MgTe [R3m] | PBEsol | average volume per atom: 33.4 Å^3/atom; vs measured: MgTe (P63mc): volume 32.42 Å³/atom (diffraction)
Ni-Cu-Mg compound NiCu₃Mg₂ [P3̄m1] | r²SCAN | ΔEf: 0.19 eV/atom
Ba₂O₈IBr₃ [C2] | r²SCAN | average ε∞: 3.309 | mean long-wavelength refractive index: 1.819
ordered Mg₀.₂Cd₀.₈S [I4̄m2] | PET-OMAD-S (machine-learned potential) (remark: without LO-TO splitting) | ω_max(Γ): 358 cm-1
La₆Zn₄AlSi (lanthanum zinc aluminum silicide) [I4/mmm] | r²SCAN | electronic DOS in a window of about ±0.4 eV centered on the Fermi energy: 0.795 states/eV per atom
double perovskite Ba₂ScTaO₆ [Fm3̄m] | PET-MAD-S 1.6 (machine-learned potential) (remark: without LO-TO splitting) | ω_max(Γ): 792 cm-1
HgCdC₄N₄S₄ [I4̄], ε_[100] = +3%, uniaxial | PBEsol | average volume per atom: 21.6 Å^3/atom
Zn₂Cd₂OTe₃ [C2] | r²SCAN | average volume per atom: 26.0 Å^3/atom
ZnTlAlSe₃Te [P1], (001) biaxial strain, ε = -1% | evGW@r2SCAN | calculated band gap: 1.57 eV
Mo₄GaC₂As [P6̄m2] | PET-OMAD-S (machine-learned potential) | ΔEf: -0.16 eV/atom
CsVSe₃ (cesium vanadium selenide) [C222₁] | LDA | average volume per atom: 25.4 Å^3/atom
Sc₃Te₂S₂ [C2/m] | TM (remark: doubtful: it includes the strain energy of another functional's geometry) | ΔEf: -1.66 eV/atom
LaInF₆ (lanthanum indium fluoride) [Fm3̄m], +2% biaxial (001) strain at constant perpendicular cell length | vdW-DF3-opt1 | calculated direct band gap: 5.662 eV
Y-Ti-Pt-Al compound YTiPt₄Al₂ [P6̄m2] | LDA | electronic DOS in a window of about ±0.2 eV centered on the Fermi energy: 0.657 states/eV per atom
Mg2SiO4 [P-3m1] | r²SCAN | a-axis lattice constant: 5.939 Å | lattice constant c: 4.777 Å | crystal density: 3.202 g/cc | nearest-neighbor distance averaged over all atoms: 1.768 Å | mean Si–neighbor distance (4 nearest neighbors): 1.645 Å; vs measured: Mg2SiO4 (Pnma): density 3.222 g/cm³ (300 K)
Si₄C₃Ge [I4̄2m], ε_[001] = +0.8%, uniaxial | PBEsol on HSE06 bands + SOC (remark: doubtful) | direction-averaged μe at 300 K: 3213 cm2/V·s | μe along the stress axis at 300 K: 4390 cm2/V·s | mean electron mobility transverse to the applied stress at 300 K: 2625 cm2/V·s | hole mobility at 300 K averaged over x, y and z: 197.5 cm2/V·s | hole mobility parallel to the applied stress at 300 K: 139.7 cm2/V·s | average μh normal to the stress axis at 300 K: 226.5 cm2/V·s